Calculated properties

LAK run on zinc-blende aluminum phosphide finished: atomic volume = 20.8 Å^3/atom
vdW-DF-cx run on tetragonal Ba4CuZn in P4/mmm, tetragonal finished: atomic volume = 38.6 Å^3/atom
DFT-r2SCAN run on orthorhombic Cu4GaLa2SnZn2 in C222, orthorhombic finished: atomic volume = 19.0 Å^3/atom
DFT-HSE06 run on rhombohedral Hf2MnW3 in R-3m, rhombohedral finished: atomic volume = 17.1 Å^3/atom
r²SCAN+rVV10 run on rhombohedral Fe3VZr2 in R-3m, rhombohedral, at 4 GPa (remark: doubtful) finished: atomic volume = 14.7 Å^3/atom
DFT-r2SCAN run on LaIrAs in I41md finished: atomic volume = 22.2 Å^3/atom
rSCAN run on cubic CuHfInIr in F-43m, cubic finished: atomic volume = 16.7 Å^3/atom
PET-OMAD-S (machine-learned potential) run on InZn2Sn in Fm-3m finished: atomic volume = 20.6 Å^3/atom
DFT-PBEsol run on tetragonal Br2Cl4HfK2 in I4/m, tetragonal finished: atomic volume = 29.2 Å^3/atom
r²SCAN0+SOC run on tetragonal ordered ZnS0.25Se0.5Te0.25 in I-42m, tetragonal, ε_[001] = -2%, uniaxial finished: atomic volume = 23.1 Å^3/atom
MACE-MPA-0 (machine-learned potential) run on tetragonal AsBSi2 in I-42d, tetragonal, (001) biaxial strain, ε = -1.5% finished: atomic volume = 15.9 Å^3/atom
PET-OMat-S (machine-learned potential) run on L12 Rh3Ti finished: atomic volume = 14.2 Å^3/atom [experiment: volume = 13.96 Å³/atom (diffraction)]